TeS2 [P-3m1] | HSE06+D3(BJ) | computed E_gap: 0.68 eV
TiHf₂Se₅S [Cm] | r2SCAN+D3(BJ) | theoretical density: 6.450 g/cm³ | average nearest-neighbor distance: 2.563 angstrom | unit cell dimension a: 13.85 angstrom | unit cell dimension b: 3.668 angstrom | unit-cell parameter c: 8.796 angstrom | conventional-cell β: 106.6 deg
MgSiS₃ [R3̄] | HSE06+D3 (remark: without LO-TO splitting) | highest phonon wavenumber at q = 0 (without LO–TO splitting): 483 1/cm
YSr₂S₃ [P3̄m1] | PET-OMat-S (machine-learned potential) | formation energy per atom: -2.08 eV/atom
Ta2NbN3 [P-62c] | r2SCAN | volume: 11.4 Å³ per atom
HfFe₄Si₃ [P4/mmm], -1% isotropic strain within the (001) plane | SCAN | total energy per atom referenced to zero strain: 7.203 meV/atom | average in-plane stress (tensile positive): -4.985 GPa
AlRh₂Li [Fm3̄m] | RPA@r2SCAN | formation energy per atom: -0.64 eV/atom
CdGeAsP [I212121] | r2SCAN | avg. distance from As to its 4 NNs: 2.532 angstrom
SrO [P6₃/mmc] | r2SCAN | volume: 17.0 Å³ per atom; vs experimental value: SrO (Fm-3m): volume 17.18 Å³/atom (diffraction)
GaCu₂Mg [C2/m] | LDA | volume: 13.3 Å³ per atom
Ni₅Fe [P6̄m2] | PBEsol | elastic stiffness c13: 125.7 GPa | elastic stiffness c33: 410.2 GPa | elastic stiffness c44: 69.87 GPa | max. atomic spin moment ms: 2.364 μ_B | Poisson's ratio (Hill): 0.316 | aggregate compressional wave velocity VP: 6.084 km s⁻¹
Ag₂Cu₃Ni [P3̄m1] | EAM (force field) (remark: without LO-TO splitting) | highest phonon wavenumber at q = 0 (without LO–TO splitting): 260 1/cm
In₂Mg₂Se₅ [P3̄m1] | HSE06+D3(BJ) | computed min. direct gap: 1.516 eV
Lu3CuO6 [P-1] | PBEsol | K0: 164 GPa
NaCl-type CdS, +0.5% [111] uniaxial strain | PBE0 | computed E_gap: 1.49 eV; vs experimental value: unstrained CdS (hexagonal, P63mc): band gap 2.42 eV
Na2KPO4 [I-42m] | PBEsol | electron effective mass m*: 0.49 m_e